Calculated properties

With r²SCAN, we obtain for Li2AgB (P-3m1) a volume of 13.9 Å³/atom.
With rev-vdW-DF2, we obtain for CaSb2Br2 (R-3m) a net magnetic moment of 0.00 μB/atom.
Calculations on Pt6HgIn5 (Imm2) with r2SCAN+rVV10 yield a spin polarisation of the current, negative for the minority spin of 0.0 %, a root-mean-square Fermi velocity of 8.66 10⁵ m/s, a lowest plasma frequency of any direction of 2.77 eV, a resistivity times mean free path of 18.1 10⁻¹⁶ Ω m², a resistivity times mean free path, along the best axis of 7.7 10⁻¹⁶ Ω m² and a resistivity times mean free path, along the worst axis of 58.9 10⁻¹⁶ Ω m².
Calculations on Rb2PdTe2 (Immm) with HSE06 yield a calculated least direct gap of 1.81 eV.
With r²SCAN, we obtain for SrZn2As2 (P-3m1) a density of 5.47 g/cm³, an energy above competing phases of -91 meV/atom and a cohesive energy of 2.91 eV/atom.
Calculations on BaPd5P3 (Cmcm) with PBEsol, Reuss's bound at 300 K yield a Reuss bulk modulus at 300 K by PBEsol of 124 GPa.
Calculations on LiPd (Fd-3m) with r²SCAN yield a volume of 14.1 Å³/atom. Measurements on LiPd (P-6m2) find a volume of 13.85 Å³/atom (diffraction).
Calculations on KY(CO3)F2 (R3m) with r²SCAN yield a net magnetic moment of 0.00 μB/atom.